First-principles data

hexagonal Hf₂CdN [P6₃/mmc] / r2SCAN / volume per atom 16.8 Å³/atom
hexagonal NiZn₅ [P6̄2m] / r2SCAN / volume per atom 13.1 Å³/atom
monoclinic In₈CrSi₇O₂₈ [Cm] / B3LYP (remark: the magnetic order is undecided) / magnetization M 0.05 Bohr magnetons per atom
monoclinic Sm₂MnRhO₆ [P2₁/c] / HSE06 (remark: 4f moments left out) / magnetization M 0.00 Bohr magnetons per atom
cubic magnesium ferrite [Fd3̄m] / r2SCAN+U / magnetization M 0.00 Bohr magnetons per atom; vs measured: saturation moment per atom = 0.157 μB (spinel, 0 K)
K6HgS4 [P63mc], P on S's site / the study of a defect (r2SCAN+rVV10, against HSE06's band edges) / ΔHf of the defect at EF = E_VBM + Eg/2 in its most favorable growth limit 1.65 eV
hexagonal V₈GaC₄ [P6₃/mmc] / PBEsol / square-wire resistivity ρ (w = 8 nm, T = 300 K) 44.3 μΩ cm
Zr2FeNiSb2 [R3m], (01-12) surface, no spin / r2SCAN (remark: may be polar) / E_surf 1.79 J/m^2
cubic ordered Mg₀.₇₅Hg₀.₂₅Se [P4̄3m], neutral missing mercury atom (VHg) / r2SCAN+rVV10 / vacancy-induced Δμ_tot 2 Bohr magnetons
Ru7IrO16 [Immm], (010) surface / the study of adsorption in BEEF-vdW (on RPBE's structures) / standard deviation of the hydrogen adsorption energy over the BEEF-vdW ensemble 0.16 eV
orthorhombic ordered TiGe₀.₅Si₁.₅ [Pmmn] / revTPSS / mass per unit volume 4.88 g/cm³ / density of states at the Fermi energy 0.25 per eV per atom
cubic CuNi₂O₄(100) surface [Fd3̄m] / r2SCAN / r2SCAN-calculated hydrogen adsorption energy ΔE_H -1.36 eV / r2SCAN Ead(CH₃) -0.05 eV / r2SCAN adsorption energy of H relative to that of CH₃ -1.30 eV
chalcopyrite copper aluminum disulfide [I4̄2d] / HSE06+D3 / formation enthalpy -0.97 eV per atom
B20 RuGe [P2₁3] / HSE06 / computed Eg^dir 0.71 eV; vs measured: band gap = 0.15 eV (B20 cubic, ceramic, electrical resistivity)
tetragonal NaBa₄Al₂B₈O₁₈Br₃ [P4₂nm] / r2SCAN / mass per unit volume 4.01 g/cm³ / decomposition energy (negative if stable) -14 meV per atom / energy of cohesion 6.23 eV per atom
rhombohedral Zr₃Pt₄(112̄0) surface [R3̄] / r2SCAN / E_surf 1.65 J/m^2
hexagonal rhenium diboride / r2SCAN / magnetization M 0.00 Bohr magnetons per atom
orthorhombic Er₂CuGe₆(110) surface [Amm2] / r2SCAN / E_surf 0.95 J/m^2
hexagonal ZrReSi [P6̄2m] / r2SCAN / specific surface energy of the easiest face in its most favourable termination 2.13 J/m^2
orthorhombic Sc₇Co₂Te₂(011) surface [Imm2] / r2SCAN (remark: on the second side of (011), next to Co and Sc) / r2SCAN dissociative adsorption energy of H₂ (adjacent fragments) -1.36 eV
triclinic La₁₂In₂₀O₄₇Te [P1] / DD-r2SCANH with spin-orbit coupling / Eg^dir − Eg (DD-r2SCANH) 0.00 eV
cubic PtBiSb(100) surface [P2₁3] / PBEsol / E_surf 0.76 J/m^2
rhombohedral Li₂HfTeO₆ [R3] / HSE06 / computed bandgap 5.15 eV; vs measured: band gap = 3.98 eV (powder)
Ba3MoO6 [P21/c] / r2SCAN / mass per unit volume 5.94 g/cm³ / decomposition energy (negative if stable) 23 meV per atom / energy of cohesion 5.67 eV per atom